Formula	Symmetry	System	Functional	Remark	Result	expt.
Ge2ZrSnO6	P4/mmm	-	DFT-PBEsol	-	electron effective mass m* 0.28 m0	-
InAl₆As₃Sb₄	R3m	-	MGGAC	doubtful	electron effective mass m* 0.39 m0	-
UMn₂Ge₂	I4/mmm	+2.4% (001) biaxial strain	DFT-PBEsol	-	magnetization M 1.12 μB/atom	unstrained UMn2Ge2 (I4/mmm): saturation moment per atom = 1.23 μB (single crystal, pulsed-field magnetisation along the easy c axis)
LaAgInGa₂	Imm2	-	PET-OMat-S (machine-learned potential)	-	polycrystalline shear modulus in the Voigt-Reuss-Hill approximation 29.97 GPa; Hill-averaged Young's modulus 77.93 GPa; Poisson's ratio (Hill) 0.300; polycrystalline longitudinal elastic wave velocity v_l 3.792 km/s; shear sound speed (polycrystalline) 2.027 km/s; Debye temperature (elastic) 237.7 K	-
CuGa₂Te₄	Ama2	-	DFT-r2SCAN	-	formation energy from the elements -0.31 eV per atom	-
NiAl3	Pmmm	-2.4% biaxial strain in the (010) plane	DFT-PBEsol	-	V/N 13.5 A^3/atom	-
Mg₃SSe₂	P3m1	-	DFT (LDA)	-	electron effective mass m* 0.20 m0	-
Cu₂C₃S₃	P1̄	external pressure of 6 GPa	PET-MAD-S 1.6 (machine-learned potential)	-	V/N 12.8 A^3/atom	-
AlB₂	P6/mmm	uniaxial [11̄00] strain of +1%	GW (G₀W₀@PBEsol)	-	D(E) averaged from about 0.2 eV below to about 0.2 eV above E_F 0.117 states/eV per atom	-
Co₃NiCu₂	Amm2	-	DFT (LDA)	-	theoretical bandgap energy 0.00 eV	-
Zr₆RuTeSe	P6̄	-	DFT-HSE06	-	formation energy from the elements -0.77 eV per atom	-
Ti3Sn	Pm-3m	-	vdW-DF-C09	-	D(E) averaged from about 0.2 eV below to about 0.2 eV above E_F 1.433 states/eV per atom; average Fermi velocity 2.022 10⁵ m/s	-
Sr₃SiO	Pnma	+2.4% (001) biaxial strain, out-of-plane dimension fixed	DFT-HSE06	-	theoretical bandgap energy 0.91 eV	Sr3SiO (Pnma): optical gap = 0.84 eV (from a Tauc plot for a direct gap, at room temperature, by diffuse reflectance, on a pressed powder)
wolframite-type MgWO4	P2/c	-	DFT (LDA)	doubtful	hole eff. mass (directional harmonic avg.) 3.780 m0	-
B2 TiAu	-	-	SevenNet-l3i5 (machine-learned potential)	without LO-TO splitting	highest optical phonon frequency at Γ 123 cm⁻¹	-
SrNb₆O₁₆	Amm2	-	r2SCAN+rVV10	-	electron effective mass m* 0.61 m0	-